Calculated properties

| compound | space group | case | lab value | functional | remark | highest phonon wavenumber at q = 0 (without LO–TO splitting) [cm-1] |
|---|---|---|---|---|---|---|
| RuNi3Si8 | Cmmm | - | - | GFN1-xTB (tight binding) | without LO-TO splitting | 306 |
| Li2PbSn | P4/mmm | - | - | MACE-MPA-0 (machine-learned potential) | without LO-TO splitting | 271 |
| monoclinic magnesium copper oxide (MgCu6O7) | C2/m | - | - | MACE-MPA-0 (machine-learned potential) | without LO-TO splitting | 417 |
| monoclinic platinum palladium silicide (PtPdSi2) | P21/m | - | - | GGA-PBEsol | without LO-TO splitting | 394 |
| tetragonal lanthanum silicide (LaSi2) | I4/mmm | - | - | r²SCAN | without LO-TO splitting | 520 |
| tetragonal indium aluminum antimonide (InAl2Sb3) | I-4m2 | - | - | r²SCAN | without LO-TO splitting | 329 |
| trigonal Cd2HgSeTe2 | P3m1 | - | - | Stillinger-Weber (force field) | without LO-TO splitting | 236 |
| gallium nitride (GaN) | - | - | highest zone-centre phonon 692 cm⁻¹ (300 K, inelastic x-ray scattering) | DFT-LDA | without LO-TO splitting | 720 |
| orthorhombic InGaPSb | Pmm2 | - | - | SevenNet-l3i5 (machine-learned potential) | without LO-TO splitting | 319 |
| B2 TiRu | Pm-3m | - | - | GGA-PBEsol | without LO-TO splitting | 230 |
| cubic Sn4C3Ge | P-43m | - | - | DFT-LDA | without LO-TO splitting | 539 |
| cubic nickel silicide (Ni2Si) | Fm-3m | - | - | GGA-PBE | without LO-TO splitting | 385 |
| trigonal Zn2SSe | P3m1 | ε_biax = +1% in the (0001) plane, all other strains zero | - | r²SCAN | without LO-TO splitting | 295 |
| W2SiC | P4/mmm | - | - | GGA-PBE | without LO-TO splitting | 486 |
| cubic perovskite SrTiO3 | - | - | highest zone-centre phonon 546.1 cm⁻¹ (cubic perovskite, single crystal, 300 K, FTIR reflectivity) | GGA-PBE | without LO-TO splitting | 509 |
| KGe2Br5 | I4/mcm | - | - | PET-OMat-S (machine-learned potential) | without LO-TO splitting | 225 |
| rhombohedral indium chromium oxide (InCrO3) | R3c | - | - | PET-OMat-S (machine-learned potential) | without LO-TO splitting | 612 |
| orthorhombic RuCuGa4 intermetallic | Pmmm | - | - | MACE-MPA-0 (machine-learned potential) | without LO-TO splitting | 201 |
| t-ZrO2 | - | - | highest zone-centre phonon 648 cm⁻¹ (tetragonal, powder, Raman spectroscopy) | PET-OMAD-S (machine-learned potential) | without LO-TO splitting | 632 |
| tetragonal lanthanum cobalt aluminum oxide (La3CoAl2O9) | P4/mmm | - | - | MACE-MPA-0 (machine-learned potential) | without LO-TO splitting | 633 |
| wurtzite SnC | P63mc | - | - | MACE-MPA-0 (machine-learned potential) | without LO-TO splitting | 488 |
| hexagonal TiSiC2 | P63mc | - | - | PET-OMat-S (machine-learned potential) | without LO-TO splitting | 765 |
| TiSiO4 | F-43m | -0.75% biaxial strain in the (001) plane | - | GGA-PBE | without LO-TO splitting | 1059 |
| ZrTa3Si4 | Pmm2 | - | - | MACE-MPA-0 (machine-learned potential) | doubtful: it relaxed to a cell whose proportions differ from the given one's by over 8%; without LO-TO splitting | 353 |